{"formula": "InS", "sg": "C2/m, #12", "experimental value": "InS (β, orthorhombic, Pnnm): band gap = 2.07 eV (indirect)", "xc": "B3LYP", "theoretical E_gap [eV]": 1.81}
{"formula": "Nb4CN3", "sg": "Pmm2, #25", "case": "sheared by +2.25% between the [100] and [001] axes", "xc": "TPSS", "theoretical E_gap [eV]": 0.00}
{"formula": "CsVMo2O8", "sg": "P-3m1, #164", "xc": "WC", "theoretical E_gap [eV]": 0.00}
{"formula": "SC16 GaAs", "experimental value": "GaAs (ZnS type, F-43m): band gap = 1.35 eV (298 K)", "xc": "LDA", "theoretical E_gap [eV]": 0.00}
{"formula": "AlN", "sg": "Fm-3m", "experimental value": "AlN (P63mc): band gap = 6.23 eV (300 K)", "xc": "GW (G0W0 from LDA)", "theoretical E_gap [eV]": 5.83}
{"formula": "Zr3O", "sg": "P6322, #182", "case": "-1% uniaxial deformation along [11-20]", "xc": "PBEsol", "theoretical E_gap [eV]": 0.00}
{"formula": "montroydite (HgO)", "sg": "Pnma, #62", "experimental value": "band gap = 1.9 eV (montroydite)", "xc": "GW (G0W0 from PBE)", "theoretical E_gap [eV]": 2.09}
{"formula": "MgCdZn2O4", "sg": "Pm, #6", "case": "uniaxial ε_[010] = +3.6%, ε⊥ = 0", "xc": "PBE", "theoretical E_gap [eV]": 0.74}
{"formula": "TaWMo2Se8", "sg": "Cm", "case": "+2.25% uniaxial strain along [010], other dimensions held", "xc": "r2SCAN+rVV10", "theoretical E_gap [eV]": 0.00}
{"formula": "BaCu3O4", "sg": "Cmmm, #65", "case": "sheared by +3.6% between the [100] and [001] axes", "xc": "LDA", "theoretical E_gap [eV]": 0.00}
{"formula": "Ba2TiSnO6", "sg": "P4/mmm", "case": "-2.4% biaxial strain in the (100) plane", "xc": "PBE", "remark": "doubtful", "theoretical E_gap [eV]": 1.87}
{"formula": "TiNF", "sg": "F-43m, #216", "xc": "HSE06", "theoretical E_gap [eV]": 3.03}
{"formula": "rutile PdO2", "xc": "vdW-DF", "theoretical E_gap [eV]": 0.00}
{"formula": "Cu4In3Sn", "sg": "Pmm2, #25", "case": "-2.4% uniaxial deformation along [001]", "xc": "r2SCAN", "theoretical E_gap [eV]": 0.00}
{"formula": "ZrW2NbC4", "sg": "Pmm2, #25", "case": "at a pressure of 5 GPa", "xc": "PBE", "theoretical E_gap [eV]": 0.00}
{"formula": "rutile ZnF2", "experimental value": "band gap = 7.0 eV", "xc": "r2SCAN", "theoretical E_gap [eV]": 4.42}
{"formula": "NbMo3N4", "sg": "P-3m1, #164", "xc": "SCAN", "theoretical E_gap [eV]": 0.00}
{"formula": "NaNbO3", "sg": "R3m", "case": "+6.75% shear strain between [1-100] and [11-20]", "experimental value": "unstrained NaNbO3 (Pbcm): band gap = 3.78 eV (295 K, spectroscopic ellipsometry)", "xc": "GW (G0W0 from PBE)", "remark": "doubtful: the cells may differ in a second way, such as a distortion that only some of them made, so their differences needn't come from the stated change", "theoretical E_gap [eV]": 3.48}
{"formula": "NaNbO2S", "sg": "P4/mmm, #123", "case": "at a pressure of 20 GPa", "xc": "optB88-vdW", "theoretical E_gap [eV]": 0.89}
{"formula": "ScCrGe2", "sg": "Cmcm, #63", "xc": "PBE", "theoretical E_gap [eV]": 0.00}
{"formula": "In4PAs2Sb", "sg": "Cm, #8", "xc": "LDA (VWN)", "theoretical E_gap [eV]": 0.00}
{"formula": "Be4SeS3", "sg": "P-43m, #215", "xc": "PBE", "theoretical E_gap [eV]": 2.61}
{"formula": "PbCl2-type BaBr2", "xc": "PBEsol", "theoretical E_gap [eV]": 4.11}
{"formula": "ZrGeO4", "sg": "Pmn21, #31", "case": "+1.5% isotropic strain within the (100) plane", "xc": "MS2", "theoretical E_gap [eV]": 2.06}
{"formula": "GeSiN2O", "sg": "Cm, #8", "case": "-0.5% isotropic strain within the (001) plane", "xc": "HSE03", "theoretical E_gap [eV]": 4.92}
{"formula": "MnFeNi6", "sg": "P4/mmm", "case": "+2% biaxial strain in the (001) plane", "xc": "RPBE", "theoretical E_gap [eV]": 0.00}
{"formula": "HfSiO4", "sg": "Cmmm, #65", "experimental value": "HfSiO4 (amorphous): band gap = 6.0 eV", "xc": "RPBE", "theoretical E_gap [eV]": 2.00}
{"formula": "Hf3ZrO8", "sg": "Amm2, #38", "case": "+1.6% isotropic strain within the (001) plane", "xc": "PBEsol", "theoretical E_gap [eV]": 4.08}
{"formula": "Nb2O5", "sg": "Pbam, #55", "case": "+1.5% (001) biaxial strain, out-of-plane dimension fixed", "experimental value": "unstrained Nb2O5 (orthorhombic, Pbam): band gap = 3.5 eV", "xc": "HSE06", "theoretical E_gap [eV]": 3.79}
{"formula": "Fe5Ni", "sg": "Cmmm", "xc": "PW91", "theoretical E_gap [eV]": 0.00}
{"formula": "HfZrO4", "sg": "I41/a, #88", "xc": "PBE", "theoretical E_gap [eV]": 4.28}
{"formula": "TiSiO4", "sg": "I-4, #82", "xc": "LDA", "theoretical E_gap [eV]": 3.96}